Calculated properties

At the r2SCAN+U level, Co2As2O7 [P-1] shows a volume per atom of 12 Å³/atom. In the lab, it shows a volume of 11.81 Å³/atom (295 K, diffraction).
According to r²SCAN, Mg5Au6Al [Immm] has a volume per atom of 17 Å³/atom.
At the r²SCAN level, V2NiP3 [C2/m] shows a volume per atom of 13 Å³/atom.
According to r2SCAN+U, Mg6CoVO8 [P4/mmm] has a volume per atom of 9 Å³/atom.
According to r2SCAN+rVV10, C6H4Cl2N2NiS [Pmma] has a volume per atom of 12 Å³/atom. In the lab, it shows a volume of 12.47 Å³/atom (293 K, diffraction).
At the r²SCAN level, Y4Ni6Al23 [C2/m] shows a volume per atom of 16 Å³/atom.
According to r2SCAN+rVV10, FrGdHgS3 [Cmcm] has a volume per atom of 29 Å³/atom.
At the r²SCAN level, V5CrGa2 [P-4m2] shows a volume per atom of 14 Å³/atom.
At the r²SCAN level, Mg8Rh [I4/mmm] shows a volume per atom of 20 Å³/atom.
According to r2SCAN+rVV10, InGa4Sb5 [R3m] has a volume per atom of 30 Å³/atom.
According to r2SCAN+U, Rb2MgCrF6 [I4/mmm] has a volume per atom of 14 Å³/atom.
According to r²SCAN, Ba2HfTiO6 [Fm-3m] has a volume per atom of 14 Å³/atom.
According to r²SCAN, La2RhIr3P4 [P-4m2] has a volume per atom of 17 Å³/atom.
At the r2SCAN+rVV10 level, NaLi2TaSe4 [P-42m] shows a volume per atom of 34 Å³/atom.
According to r2SCAN+U+rVV10, KLiMoCl6 [Cc] has a volume per atom of 26 Å³/atom.
At the r²SCAN level, Ta2Ni2Pt [P4/mbm] shows a volume per atom of 14 Å³/atom.
At the r2SCAN+rVV10 level, PBr3 [Pnma] shows a volume per atom of 32 Å³/atom.
At the r2SCAN+rVV10 level, C10H14N4O2 [Cc] shows a volume per atom of 8 Å³/atom.
At the r²SCAN level, LaMgZn2Al [I-4m2] shows a volume per atom of 21 Å³/atom.
According to r²SCAN, Ti4Fe5Zn [P4/mmm] has a volume per atom of 13 Å³/atom.
At the r2SCAN+rVV10 level, Cs2LaUS4 [P2/m] shows a volume per atom of 31 Å³/atom.
According to r²SCAN, Au(AsF6)F [Imma] has a volume per atom of 16 Å³/atom.
At the r²SCAN level, K2C2O4 [Pbam] shows a volume per atom of 14 Å³/atom. In the lab, it shows a volume of 14.35 Å³/atom (diffraction).
According to r²SCAN, Li2DySbS4 [P2/m] has a volume per atom of 20 Å³/atom.
According to r2SCAN+U+rVV10, RbCuAuBr6 [P1] has a volume per atom of 31 Å³/atom.
At the r2SCAN+rVV10 level, Nb2SeS3 [P3m1] shows a volume per atom of 20 Å³/atom.
At the r2SCAN+rVV10 level, Y4SbPSe2 [P2/m] shows a volume per atom of 25 Å³/atom.
According to r2SCAN+rVV10, Rb2Ce2TiS6 [C2/m] has a volume per atom of 29 Å³/atom.
At the r²SCAN level, SrY2Ga2 [P4/mbm] shows a volume per atom of 27 Å³/atom.
At the r²SCAN level, CaCo2Ga3 [P6/mmm] shows a volume per atom of 16 Å³/atom.
At the r2SCAN+rVV10 level, LaZr4Se8 [R-3m] shows a volume per atom of 27 Å³/atom.
According to r2SCAN+U, Rb5PuO6 [C2/m] has a volume per atom of 20 Å³/atom.